According to DFT-PBEsol, Ge4MoV (Cmmm, No. 65) (superlattice with 1/1 periodicity) has a volume of 15 Å³/atom.
At the DFT-PBEsol level, MoRu2Si2Ta (Pmm2, No. 25) (superlattice with 2/2 periodicity) shows a volume of 14 Å³/atom.
According to SevenNet-l3i5 (machine-learned potential), GeO4Sn (Cmmm, No. 65) has a volume of 11 Å³/atom.
According to DFT-PBEsol, CdGeN2 (I-42d, No. 122) has a volume of 13 Å³/atom.
Measurements on AuTi3 (Pm-3m) find a volume of 17.83 Å³/atom (diffraction). According to DFT-r2SCAN, AuTi3 (P4/mmm, No. 123) has a volume of 17 Å³/atom.
At the DFT-PBEsol level, In2Mg4Pt3Rh3 (P4/mmm, No. 123) (superlattice with 1/1 periodicity) shows a volume of 16 Å³/atom.
According to DFT-PBEsol, AlNiPdTi (F-43m, No. 216) has a volume of 14 Å³/atom.
At the DFT-PBEsol level, ScAlN2 (Pmc21) shows a volume of 12 Å³/atom.
Experiment gives BrIn (Cmcm) a volume of 32.67 Å³/atom (diffraction). According to DFT-PBEsol, BrIn (Fm-3m, No. 225) has a volume of 34 Å³/atom.
According to DFT-HSE06, Co3IrNbTa (R3m, No. 160) (remark: doubtful) has a volume of 14 Å³/atom.
At the DFT-r2SCAN level, SiGe (P21) (4 + 4 superlattice) shows a volume of 20 Å³/atom.
According to HISS, Ir5Ta3Ti3W (Cmm2, No. 35) (superlattice with 1/1 periodicity) has a volume of 15 Å³/atom.
According to MACE-MPA-0 (machine-learned potential), HfOY3 (Pm-3m, No. 221) has a volume of 23 Å³/atom.
At the DFT-PBEsol level, Al3Fe4Si (P4/mmm, No. 123) shows a volume of 11 Å³/atom.
At the SCAN level, As2CaRb2Sr (P-4m2, No. 115) shows a volume of 37 Å³/atom.
At the SevenNet-l3i5 (machine-learned potential) level, Cl4Li2Mn (Cmmm, No. 65) shows a volume of 20 Å³/atom.
At the SevenNet-l3i5+D3(BJ) (machine-learned potential) level, AsCdPSi (I2_12_12_1, No. 24) (superlattice with 1/1 periodicity) shows a volume of 22 Å³/atom.
According to PET-OMat-S (machine-learned potential), GeIr3Si (P2/m, No. 10) (superlattice with 1/1 periodicity) has a volume of 15 Å³/atom.
According to MACE-MPA-0 (machine-learned potential), Ge2Ni2Ti (I4/mmm, No. 139) has a volume of 14 Å³/atom.
According to DFT-r2SCAN, Cd2Hg2Mg2S4SeTe (Cm, No. 8) (superlattice with 1/1 periodicity) has a volume of 27 Å³/atom.
In the lab, RhZr (Pm-3m) shows a volume of 17.24 Å³/atom (diffraction). According to DFT-PBEsol, RhZr (Cmmm, No. 65) has a volume of 17 Å³/atom.
According to MACE-MPA-0 (machine-learned potential), CrMoB3 (Amm2) (1 + 1 superlattice) has a volume of 9 Å³/atom.
At the DFT-PBEsol level, Pd3Cu2Sb (Cmmm) shows a volume of 15 Å³/atom.
According to r2SCAN+SOC, AgLaPt2Al2 (P-3m1) has a volume of 19 Å³/atom.